{"formula": "β-antimony tribromide", "xc": "r²SCAN+rVV10", "volume [Å^3/atom]": 33.2, "observed": "volume = 34.31 Å³/atom (diffraction)"}
{"formula": "InTe2Y", "sg": "R-3m", "xc": "rev-vdW-DF2", "heat of formation [eV atom⁻¹]": -1.01}
{"formula": "Li2CuUO4", "sg": "I4/mmm", "xc": "r²SCAN+U", "maximum local magnetic moment [Bohr magnetons]": 0.86, "magnetization [T]": 0.00, "energy of the lowest non-ferromagnetic order relative to the ferromagnetic state [meV per magnetic atom]": -3}
{"formula": "MgHfN2", "sg": "I41/amd", "xc": "DFT-r2SCAN", "volumetric mass density [g/cm³]": 8.59, "energy relative to competing phases [meV per atom]": -158, "cohesive energy of the solid [eV atom⁻¹]": 6.09}
{"formula": "La2Zn2I", "sg": "R-3m", "xc": "DFT-r2SCAN", "current spin polarization P (majority minus minority) [%]": 0.0, "lowest Drude plasma frequency in any crystal direction [eV]": 0.46, "plasma frequency maximized over polarization directions [eV]": 1.07, "ρλ figure of merit [10⁻¹⁶ Ω m²]": 126.3, "(ρλ)_min (best transport axis) [10⁻¹⁶ Ω m²]": 95.2, "ρ × λ (worst-case axis) [10⁻¹⁶ Ω m²]": 364.5}
{"formula": "S6YZr3", "sg": "C2/m", "xc": "DFT-r2SCAN", "volume [Å^3/atom]": 21.5}
{"formula": "Cu5Yb", "sg": "P6/mmm", "xc": "DFT-r2SCAN", "ρ_ph(300 K) along the best-conducting direction (r2SCAN) [μΩ cm]": 4.76, "ρ_max/ρ_min over crystal directions in r2SCAN": 2.04, "r2SCAN electron-phonon resistivity at 77 K in the Ziman approximation [μΩ cm]": 1.28, "phonon-limited temperature coefficient of resistivity α (r2SCAN, 300 K) [% per K]": 0.355}
{"formula": "AlBaBeI7", "sg": "P1", "xc": "DFT-HSE06", "calculated direct gap E_g^dir [eV]": 4.01, "calculated band gap with SOC [eV]": 3.84}
{"formula": "LaMg2Ni", "sg": "Cmcm", "xc": "DFT-r2SCAN", "lowest optical phonon frequency [cm^-1]": 66, "ω_max(Γ) without LO-TO splitting [cm^-1]": 262, "frequency ω for in-phase motion of lanthanum and its periodic copies [cm^-1]": 87}
{"formula": "Ba4Bi4I3", "sg": "I4/mmm", "xc": "optB86b-vdW", "total magnetic moment per atom [μB per atom]": 0.00}
{"formula": "chalcopyrite cadmium germanium arsenide", "sg": "I-42d", "xc": "DFT-HSE06", "calculated energy gap [eV]": 0.44, "observed": "band gap = 0.53 eV"}
{"formula": "Cl4O3Ta2", "sg": "Pnma", "xc": "DFT-r2SCAN", "electronic dielectric permittivity ε_el (r2SCAN meta-GGA)": 3.49}
{"formula": "CaSi4Sr", "sg": "P-3m1", "xc": "DFT-r2SCAN", "heat of formation [eV atom⁻¹]": -0.41}
{"formula": "Cu2KS2", "sg": "I4/mmm", "xc": "r²SCAN+rVV10", "volumetric mass density [g/cm³]": 4.09, "energy relative to competing phases [meV per atom]": -22, "cohesive energy of the solid [eV atom⁻¹]": 3.77, "density of states at the Fermi level [per eV per atom]": 0.58}
{"formula": "NiAs-type CoSb", "sg": "P63/mmc", "xc": "phonons alone in PBEsol, at 300 K", "electron λ_mfp(300 K) [nm]": 9.2}
{"formula": "Ca2MgNP", "sg": "Ima2", "xc": "DFT-HSE06", "calculated direct gap E_g^dir [eV]": 2.08}
{"formula": "GaCrF6", "sg": "R-3", "xc": "r²SCAN+U", "calculated direct gap E_g^dir [eV]": 3.60}
{"formula": "LiNaTe", "sg": "F-43m", "xc": "r²SCAN+rVV10", "total magnetic moment per atom [μB per atom]": 0.00}
{"formula": "ZrI2", "sg": "P63/mmc", "case": "temperature: 300", "xc": "Boltzmann equation in PET-MAD, on a structure that the potential relaxed and DFT didn't", "wave-like tunneling fraction of κ_L at 300 K from the Boltzmann transport equation with a machine learning potential [%]": 0.0, "four-phonon scattering fraction for heat-carrying phonons at 300 K (BTE, MLIP) [%]": 7, "phonon mean free path at 50% cumulative lattice thermal conductivity at 300 K (BTE, machine-learning potential) [nm]": 98.9}
{"formula": "Li4MoRh6Sb6", "sg": "Im-3m", "xc": "a learned potential, quasi-harmonic to first order, on a structure that the potential relaxed and DFT didn't", "α_c (300 K, MLIP) [10⁻⁶/K]": 8.8}
{"formula": "PdSn4", "sg": "Im-3m", "xc": "DFT-r2SCAN", "spectral bandwidth of optical hyperbolicity [eV]": 0.00, "CIELAB chroma C*_ab": 4, "color coordinate L*": 92, "red–green coordinate a*": 2, "CIE 1976 colour parameter b*": 4, "minimum plasma frequency over polarization directions [eV]": 8.34}
{"formula": "Bi2KO6Sr", "sg": "I-42m", "xc": "DFT-r2SCAN", "ratio of the second-largest to the largest principal plasma energy": 0.88, "⟨ε_2^inter⟩ (λ = 800–2500 nm)": 0.0, "mean absorption cross section per unit volume of a small sphere in water at wavelengths from 700 to 1350 nm [μm² per μm³]": 28.0, "mean absorption cross section per unit volume of a small sphere in water at wavelengths from 400 to 700 nm [μm² per μm³]": 10.4}
{"formula": "Ba2GeSe4", "sg": "P21/m", "xc": "r²SCAN, of the electrons alone, at long wavelengths", "birefringence": 0.081, "index of refraction (n)": 2.346}
{"formula": "As2CaCd2", "sg": "P-3m1", "case": "temperature: 300", "xc": "r²SCAN+rVV10", "largest eigenvalue of κ_lat (r2SCAN, phonon BTE, T = 300 K) [W m⁻¹ K⁻¹]": 2.93, "κ_lat along the lowest-conductivity axis (T = 300 K, BTE, r²SCAN) [W m⁻¹ K⁻¹]": 2.40, "κ_L anisotropy (max/min) at 300 K from the r²SCAN phonon BTE": 1.22, "isotope-pure κ_ph at T = 300 K, averaged over directions (BTE, r2SCAN) [W m⁻¹ K⁻¹]": 2.77, "average phonon broadening relative to mode frequency at 300 K from the BTE with the r2SCAN functional [%]": 3.5, "phonon mean free path at 50% cumulative lattice thermal conductivity at 300 K (BTE, r2SCAN) [nm]": 47.2}
{"formula": "AsLi2NaS4", "sg": "Pna21", "xc": "DFT-r2SCAN", "heat of formation [eV atom⁻¹]": -0.93}
{"formula": "ScInSe2", "sg": "R-3m", "case": "temperature: 600, bands: hse06, carriers: electrons, doping: 19", "xc": "derived from strained cells' stresses (r²SCAN+rVV10)", "v_L [km/s]": 4.0}
{"formula": "NbTe", "sg": "Fm-3m", "case": "wavelength: 633, thickness: 10", "xc": "PBEsol, for the best-conducting or the mean polarisation", "lowest plasmon energy (best-conducting or mean polarization) [eV]": 19.21}
{"formula": "ErTl3", "sg": "Pm-3m", "xc": "PBEsol, Reuss's bound at 300 K", "PBEsol-calculated K_Reuss at 300 K [GPa]": 52.6}
{"formula": "GePdS", "sg": "R3", "xc": "GLLB-SC", "calculated bandgap E_g from the GLLB-SC potential [eV]": 0.53}
{"formula": "sodium trisilicate (Na2Si3O7)", "sg": "P21/c", "xc": "r²SCAN+rVV10", "volume [Å^3/atom]": 13.3}
{"formula": "lead(II) thiocyanate (Pb(SCN)2)", "sg": "C2/m", "xc": "r²SCAN+rVV10", "heat of formation [eV atom⁻¹]": 0.11, "observed": "Pb(SCN)2 (C2/c): formation enthalpy = 115.06 kJ/mol"}
{"formula": "AgC2O2", "sg": "C2/m", "xc": "DFT-r2SCAN", "volumetric mass density [g/cm³]": 4.19, "energy relative to competing phases [meV per atom]": 438, "cohesive energy of the solid [eV atom⁻¹]": 5.14}